DFT results

Task: estimate the rev-vdW-DF2 result for ZrPtSe3Te (Pm, no. 6) (lattice parameters set to HfZrSe3Te values).
Answer: computed Eg 0.00 eV

Q: What does HSE06 hybrid DFT give for BeZnPb2As4 (Ama2)?
A: The computed Eg is 0.00 eV.

Q: What does GFN1-xTB (tight binding) give for Mo2TaZrS8 (Pmm2, no. 25) (+2% biaxial strain parallel to (010)) (remark: doubtful: it relaxed to a cell whose proportions differ from the given one's by over 8%)?
A: The computed Eg is 0.00 eV.

Q: What does rVV10 give for C22H12S4 (P-1, no. 2) (remark: doubtful: the cell isn't fully relaxed)?
A: The computed Eg is 1.49 eV.

Q: What does AM05 give for Ta2HfN (P4/nmm, no. 129)?
A: The computed Eg is 0.00 eV.

Q: What does HSE06+D3(BJ) give for Ta2Sn3S10 (P-3m1)?
A: The computed Eg is 0.00 eV.

Q: What does HSE06 hybrid DFT give for Ge4SeTe3 (Pm)?
A: The computed Eg is 0.63 eV.

Q: What does GGA-PBEsol give for CSi5 (R32, no. 155)?
A: The computed Eg is 0.00 eV.

Experimentally, Zn2MgO3 (alloy, P63mc) has a band gap of 3.99 eV (film, optical transmission).
Q: What does GGA-PBEsol give for Zn2MgO3 (P-3m1, no. 164) (+1.6% biaxial strain parallel to (0001))?
A: The computed Eg is 1.50 eV.

Q: What does TPSS give for 9R-BaGeO3?
A: The computed Eg is 2.22 eV.

Task: estimate the GGA-PBEsol result for AlPbZnZr (Pmmm, no. 47) (-1.6% biaxial strain parallel to (001)).
Answer: computed Eg 0.00 eV

Task: estimate the DFT-LDA result for GeSb4S7 (P-3m1, no. 164).
Answer: computed Eg 0.36 eV

Task: estimate the WC result for FeCrTa2 (P4_2/mmc, no. 131).
Answer: computed Eg 0.00 eV

Task: estimate the TM result for C14H14N4O4 (P-1, no. 2).
Answer: computed Eg 1.78 eV

Task: estimate the HSE06 hybrid DFT result for PbGe3 (P-4m2, no. 115) (-1% biaxial strain parallel to (110)).
Answer: computed Eg 0.00 eV

Task: estimate the GW (G0W0 from r²SCAN) result for AuCl3 (P21/c) (-1% biaxial strain in the (001) plane).
Answer: computed Eg 3.58 eV

Task: estimate the HSE06 hybrid DFT result for Nb2Mg4O9 (P6_3/m, no. 176).
Answer: computed Eg 5.67 eV

Q: What does DFT-LDA give for Cd6SiO8 (Fm-3m, no. 225) (P = 2 GPa)?
A: The computed Eg is 0.00 eV.

Q: What does vdW-DF-cx give for IrV (Pm-3m, no. 221)?
A: The computed Eg is 0.00 eV.

As measured, Li2O (Fm-3m) has a band gap of 8.0 eV (single crystal).
Q: What does DD-PBE0 give for Li2O (P42/mnm)?
A: The computed Eg is 6.66 eV.

Q: What does GW (G0W0 from PBE) give for In3Mg (Pm-3m, no. 221)?
A: The computed Eg is 0.00 eV.

Task: estimate the vdW-DF-C09 result for Nb3WS7Te (Pm, no. 6) (-1.2% biaxial strain parallel to (001)).
Answer: computed Eg 0.00 eV

In experiments on PtLa (Cmcm), the band gap is 0 eV (a metal, no gap).
Q: What does HISS give for PtLa (P6_3/mmc, no. 194)?
A: The computed Eg is 0.00 eV.

Q: What does r2SCAN meta-GGA give for CoIn2SiO6 (R3) (on the lattice of CoIn2GeO6) (remark: doubtful)?
A: The computed Eg is 1.24 eV.